| crystal | space group | case | theory | remark | result | measured |
|---|---|---|---|---|---|---|
| Fe2BC | P-6m2, No. 187 | using the Ru2BC cell parameters | GGA-PBEsol | - | density of states within about 0.4 eV of the Fermi level 0.768 states/eV per atom; spin polarisation near the Fermi level -1.03 %; largest spin moment on one atom 0.655 μB | - |
| Y2Au3Si | Pmm2, No. 25 | +1.5% biaxial strain parallel to (100) | GGA-PBEsol | doubtful | energy relative to the unstrained cell 7.366 meV/atom | - |
| AgAl4 | R-3m, No. 166 | under uniaxial strain of -2.4% in the [1-100] direction | HSE | - | density of states within about 0.2 eV of the Fermi level 0.256 states/eV per atom; energy relative to the unstrained cell 4.258 meV/atom; uniaxial stress, positive in tension -3.166 GPa | - |
| LuBi | Pm-3m, No. 221 | - | r²SCAN | - | calculated band gap 0.0 eV | LuBi (Fm-3m): band gap 0 eV (metallic, no gap) |
| Ag2CdGeS3Te | Pm | - | r²SCAN | - | mean electron mass 0.13 electron masses | - |
| W2NbAl5 | I4/mmm | - | optB88-vdW | - | volume 16 Å³ per atom | - |
| Ba2Au2AsSb | P-6m2 | - | GGA-PBEsol | - | energy of formation -0.9 eV per atom | - |
| KLaFeCl6 | P312, No. 149 | using the KYFeCl6 cell parameters | HSE | - | net moment 0.4 μB per atom | - |
| rhombohedral Cr2Se3 | R-3, No. 148 | - | HSE | - | largest spin moment on one atom 3.233 μB | ordered moment 2.6 μB (for Cr, 6.5 K, quoted from the magnetic structure study of Adachi et al.) |
| ZrPtSb | Pnma | - | r²SCAN | doubtful: it relaxed to a cell whose proportions differ from the given one's by over 8% | bulk modulus 144 GPa | - |
| CrSn2 | P6_222, No. 180 | -0.75% biaxial strain parallel to (0001) | r²SCAN | doubtful | volume 22 Å³ per atom | unstrained CrSn2 (Fddd): volume 19.60 Å³/atom (diffraction) |
| hexagonal FeGe | - | +3% uniaxial deformation along [0001], cell otherwise fixed | MACE-MPA-0 (machine-learned potential) | - | energy relative to the unstrained cell 9.218 meV/atom; uniaxial stress, positive in tension 6.553 GPa | - |
| ordered Ba0.25Ca0.75MgPH | I4mm, No. 107 | - | HSE | - | calculated band gap 1.8 eV | - |
| CoPt3 | Cmmm, No. 65 | - | GGA-PBEsol | - | bulk modulus 270 GPa | - |
| Ni3Pd2Cu | P-3m1, No. 164 | external pressure of 3 GPa | EAM (force field) | - | volume 12 Å³ per atom | - |
| Cu2SnTe3 | Imm2, No. 44 | external pressure of 1 GPa | PET-OMat-S (machine-learned potential) | - | volume 29 Å³ per atom | - |